{"compound": "KInTe2", "space_group": "I4/mcm", "method": "r2SCAN+rVV10", "volume [Å³ per atom]": 33.9, "experiment": "volume = 33.78 Å³/atom (296 K, diffraction)"}
{"compound": "YB3O6", "space_group": "Ibam", "method": "r²SCAN", "volume [Å³ per atom]": 9.8}
{"compound": "Ce(H2PO2)3·H2O", "space_group": "P-1", "method": "r2SCAN+rVV10", "volume [Å³ per atom]": 11.2, "experiment": "volume = 11.68 Å³/atom (diffraction)"}
{"compound": "columbite CoNb2O6", "method": "r2SCAN+U", "volume [Å³ per atom]": 11.4, "experiment": "volume = 11.32 Å³/atom (diffraction)"}
{"compound": "RbV(HPO3)2", "space_group": "Cmc21", "method": "r2SCAN+U", "volume [Å³ per atom]": 13.2}
{"compound": "Al8C3N4", "space_group": "R-3m", "method": "r²SCAN", "volume [Å³ per atom]": 11.0, "experiment": "volume = 10.93 Å³/atom (diffraction)"}
{"compound": "YPtAs", "space_group": "P6_3/mmc", "method": "r²SCAN", "volume [Å³ per atom]": 20.2}
{"compound": "BaHf(AsO4)2", "space_group": "C2/m", "method": "r²SCAN", "volume [Å³ per atom]": 15.9}
{"compound": "BaAg2As2", "space_group": "I4/mmm", "method": "r²SCAN", "volume [Å³ per atom]": 23.6, "experiment": "volume = 23.02 Å³/atom (295 K, diffraction)"}
{"compound": "NaMgF3", "space_group": "Pnma", "method": "r²SCAN", "volume [Å³ per atom]": 11.1, "experiment": "volume = 11.17 Å³/atom (125 K, diffraction)"}
{"compound": "Sr(PF6)2", "space_group": "P-4m2", "method": "r2SCAN+rVV10", "volume [Å³ per atom]": 13.6}
{"compound": "Gd(SeO3)Cl", "space_group": "Pnma", "method": "r²SCAN", "volume [Å³ per atom]": 19.2}